formula & symmetry & system & theory & remark & computed energy gap [eV] & experimental value \\
\hline
tetragonal WAs(1 1 0) surface & I4_1md, tetragonal & t_film = 4.7 Å & LDA & - & 0.00 & - \\
trigonal ordered Si0.5Ge0.25Sn0.25(11-20) surface & P3m1, trigonal & film thickness: 8.1 Å, termination: H & GGA-PBE & - & 1.43 & - \\
monoclinic ordered GeS0.2Te0.8(0 1 0) surface & Cm, monoclinic & t_film = 6.1 Å & HSE06@PBE & - & 0.81 & - \\
triclinic Mg4Si3GeN8 & P1, triclinic & - & HSE & - & 4.93 & - \\
monoclinic ordered In0.25Ga0.75Se & Cm, monoclinic & 2D slab, 2L & LDA & - & 1.17 & - \\
hexagonal MoSn2(0001) surface & P6_222, hexagonal & t_film = 12.3 Å & GGA-PBEsol & - & 0.00 & - \\
Li2MnO2 & P-3m1 & (0001) surface, 15.7 Å film & PBEsol+U & - & 1.93 & - \\
NaCl (common salt) & - & (001)-oriented slab, ca. 14 Å thick & HSE06@PBE & - & 6.36 & - \\
monoclinic GaAlB2N4(0 1 0) surface & Cm, monoclinic & t_film = 5.7 Å & GGA-PBEsol & - & 2.48 & - \\
C & R-3m & sheet, 2 layers & r²SCAN & doubtful: so small a gap may close between the k-points & 0.02 & C (graphene): band gap = 0.5 eV (monolayer, film, epitaxial layer periodically bonded to SiC substrate, grown at 1360 C; not free-standing graphene, angle-resolved photoemission) \\
marcasite-type nickel diantimonide(0 1 0) surface & - & t_film = 6.4 Å & GGA-PBE & - & 0.00 & - \\
antiferrodistortive strontium titanium trioxide & - & - & GLLB-SC & - & 3.89 & band gap = 3.25 eV (perovskite, single crystal, 8 K, time-gated photoluminescence) \\
zincblende Si0.5Ge0.5(1 1 0) surface & F-43m, cubic & film thickness: 3.9 Å, termination: H & HSEsol & - & 2.85 & Si0.5Ge0.5 (alloy, amorphous): optical gap = 1.45 eV (film, hydrogenated a-Si,Ge:H, about 50 at.% Ge, glow discharge, Tauc plot) \\
orthorhombic ScGe (scandium monogermanide) & Cmcm, orthorhombic & (0 1 0) facet, t_film = 5.1 Å & LDA & - & 0.00 & - \\
trigonal Sn3Se2Te & P-3m1, trigonal & - & HSE06@PBE & doubtful: the gap is so narrow that the bands may be crossed or inverted & 0.03 & - \\
orthorhombic In3Ga2PAs4(1 0 0) surface & Imm2, orthorhombic & t_film = 8.4 Å & GGA-PBE & - & 0.87 & - \\